Simulation summary

Crystal	Symmetry	System	Functional	Result	measured
Li2RuZnC6N6	Fm-3m, cubic	-	revPBE0	theoretical smallest direct gap 5.009 eV	-
Sc2GaAlN4	P4/mmm	at 2.5 GPa	M08-HX	theoretical smallest direct gap 4.767 eV	-
Pb2SeTe	Pmm2, orthorhombic	-	HSE06 hybrid DFT	theoretical smallest direct gap 0.868 eV	PbSe0.5Te0.5 (alloy, Fm-3m): band gap = 0.3 eV (300 K, optical gap)
LiAg2SbS4	I-4, tetragonal	uniaxially strained by +1% along [110], zero transverse strain	SOGGA11	theoretical smallest direct gap 1.297 eV	-
AlInSi2S6	Cm, monoclinic	-	r2SCAN+rVV10	theoretical smallest direct gap 1.947 eV	-
hexagonal diamond Si	P63/mmc, hexagonal	(10-10) biaxial strain, ε = +1.5%	GW (G₀W₀@r2SCAN)	theoretical smallest direct gap 1.727 eV	unstrained Si (Fd-3m): smallest direct gap = 3.43 eV (0 K, at zone centre)
InGa3P2As2	P3m1, trigonal	under 4 GPa pressure	RS-DDH	theoretical smallest direct gap 1.427 eV	-
SiGe	P-6m2, hexagonal	-	HSEsol	theoretical smallest direct gap 1.102 eV	-
Tl2HgSiSe4	I-42m	at 1 GPa	HISS+SOC	theoretical smallest direct gap 1.284 eV	-
strontium sulfide SrS	R3m, rhombohedral	-	HSE06 hybrid DFT	theoretical smallest direct gap 4.096 eV	SrS (NaCl type, Fm-3m): smallest direct gap = 4.83 eV (single crystal, 2 K, direct gap at X point)
In4SiGe3P4	Cm, monoclinic	-	HSE06 hybrid DFT	theoretical smallest direct gap 0.920 eV; hole mass (harmonic mean over directions) 0.153 m_e	-
gallium sulfide GaS	R-3m, rhombohedral	uniaxially strained by -3% along [11-20], zero transverse strain	HSE06+D3(BJ)	theoretical smallest direct gap 2.975 eV	GaS (3-layer polytype, R-3m): band gap = 2.55 eV (film, room-temperature photoluminescence)
PbBiO2F	P21/m, monoclinic	-	HSE06 hybrid DFT	theoretical smallest direct gap 3.410 eV	-
Ga5P2As3	I-4m2, tetragonal	-	mBJ	theoretical smallest direct gap 1.995 eV	GaAs0.6P0.4 (alloy, F-43m): band gap = 1.91 eV (300 K)
yttrium tantalum oxide YTaO4	Cmc21, orthorhombic	-	HSE06 hybrid DFT	theoretical smallest direct gap 5.488 eV	YTaO4 (C2/c): band gap = 5.0 eV (transmittance)
RbKCsTiOF5	Imm2, orthorhombic	-	WC	theoretical smallest direct gap 4.315 eV	-